How well do first-principles methods describe Rb2BaMo2O8 (R-3m)?

Band gap: calculated: HSE 6.03 eV; DD-RSH-CAM 8.22 eV; G0W0 from r2SCAN 7.32 eV; r2SCAN+rVV10 4.92 eV; r²SCAN 4.94 eV; GW (G0W0 from r2SCAN) 7.37 eV | experiment: 4.4 eV (optical gap, UV/Vis-NIR absorption edge)